Simulation summary

With BEEF-vdW, we obtain for the (001) facet of CuCo8 (space group I4/mmm) (7.0 Å film) a magnetic moment per atom of 1.5 μB/atom. Calculations on Ni3CoY2Si2Ge2 (space group I212121) with DFT-PBEsol yield a magnetic moment per atom of 0.1 μB/atom. With vdW-DF-cx, we obtain for MnTl2Br2Cl4 (space group I4/mmm) a magnetic moment per atom of 0.3 μB/atom. With HISS, we obtain for the (110) facet of MoZrO4 (space group I41/amd) (3.5 Å film) a magnetic moment per atom of 0.3 μB/atom. With DFT-PBEsol, we obtain for the (10-10) facet of Ni3Pd (space group R-3m) (5.9 Å film) a magnetic moment per atom of 0.6 μB/atom. With DFT-r2SCAN, we obtain for Co3FeY2 (space group P63/mmc) a magnetic moment per atom of 0.9 μB/atom. Calculations on FeNi (space group I41/amd) with DFT-HSE06 yield a magnetic moment per atom of 2.0 μB/atom. Measurements on Fe0.5Ni0.5 (alloy, Fm-3m) find a saturation moment per atom of 1.65 μB (magnetisation). Calculations on Bi4U3Y (space group Pm-3m) with DFT-HSE06 yield a magnetic moment per atom of 1.1 μB/atom. Calculations on Ni4PtFe4Mn (space group P4mm) with BEEF-vdW yield a magnetic moment per atom of 1.5 μB/atom. Calculations on Fe2Co2SiGe (space group Pmn21) with DFT-PBEsol yield a magnetic moment per atom of 0.8 μB/atom. With EV93, we obtain for the (001) facet of Zn3Tb (space group Pnma) (4.9 Å film) a magnetic moment per atom of 1.5 μB/atom. Calculations on ScMnPb (space group P-62m) with DFT-r2SCAN yield a magnetic moment per atom of 1.0 μB/atom. With HSE12, we obtain for the (010) facet of Ru2Ag3LiO6 (space group C2/m) (8.9 Å film) a magnetic moment per atom of 0.2 μB/atom. Calculations on the (100) facet of ZnFe8 (space group I4/mmm) (8.4 Å film) with r²SCAN+rVV10 yield a magnetic moment per atom of 2.5 μB/atom. With DFT-r2SCAN, we obtain for the (100) facet of Sn3FeLa (space group I4mm) (9.3 Å film) a magnetic moment per atom of 0.4 μB/atom. With vdW-DF-cx, we obtain for ZnCo2Sc (space group Cmcm) a magnetic moment per atom of 0.0 μB/atom. Calculations on the (100) surface of IrCo7Ni2 (space group C2/m) (12.5 Å film) with DFT-PBEsol yield a magnetic moment per atom of 1.3 μB/atom. Calculations on a film, in (001) orientation, of NiCoFe (about 11 Å thick (on the ordered crystal's own axes)) with DFT-r2SCAN yield a magnetic moment per atom of 1.8 μB/atom. Calculations on VBaS3 (space group C2221) with DFT-PBEsol yield a magnetic moment per atom of 0.1 μB/atom. With DFT-HSE06, we obtain for the (001) surface of Mg4Co (space group C2/c) (11.7 Å film) a magnetic moment per atom of 0.3 μB/atom. With DFT-HSE06, we obtain for the (10-10) surface of BaGdO3 (space group R-3c) (3.6 Å film) a magnetic moment per atom of 1.2 μB/atom. With DFT (LDA), we obtain for Rh3Ni3MnTa (space group Amm2) a magnetic moment per atom of 0.5 μB/atom. With DFT-PBEsol, we obtain for Co21NiPt2 (space group Immm) a magnetic moment per atom of 1.5 μB/atom. Calculations on the (110) facet of GaMn4Hf5 (space group P4/mmm) (6.7 Å film) with BLYP yield a magnetic moment per atom of 0.7 μB/atom. With rVV10, we obtain for IrAgCuBr6 (space group R3) a magnetic moment per atom of 0.1 μB/atom. With DFT-PBEsol, we obtain for Ni4Fe5Mn (space group P4mm) a magnetic moment per atom of 1.5 μB/atom. Calculations on the (11-20) facet of BiCoTlCl6 (space group P312) (10.0 Å film) with HISS yield a magnetic moment per atom of 0.3 μB/atom. Calculations on the (100) surface of CoI2O6 (space group P21) (10.8 Å film) with HSE12 yield a magnetic moment per atom of 0.3 μB/atom. With DFT-HSE06, we obtain for the (010) facet of CrNa2F4 (space group P21/c) (4.7 Å film) a magnetic moment per atom of 0.6 μB/atom. With DFT-PBEsol, we obtain for Pd2Fe5MnTi8 (space group I4/mmm) a magnetic moment per atom of 0.0 μB/atom. Calculations on Pd2PuSi2 (space group I4/mmm) with DFT-r2SCAN (remark: not the ground state) yield a magnetic moment per atom of 1.0 μB/atom. With HISS, we obtain for a (001) film of Co2Pt (about 11 Å thick, with Ni for the outermost Co) (remark: doubtful: the cells may be in different spin or electronic states, so their differences needn't come from the stated change) a magnetic moment per atom of 1.3 μB/atom.